ordered Mg0.5Zn0.5O (space group Cm), +0.8% biaxial strain in the (001) plane by HSE06@PBE => calculated smallest direct gap 3.633 eV [experiment: Mg0.5Zn0.5O (alloy, P63mc): band gap = 4.5 eV (film)]
RbRhS2 (space group R-3m) by QSGW => calculated smallest direct gap 2.524 eV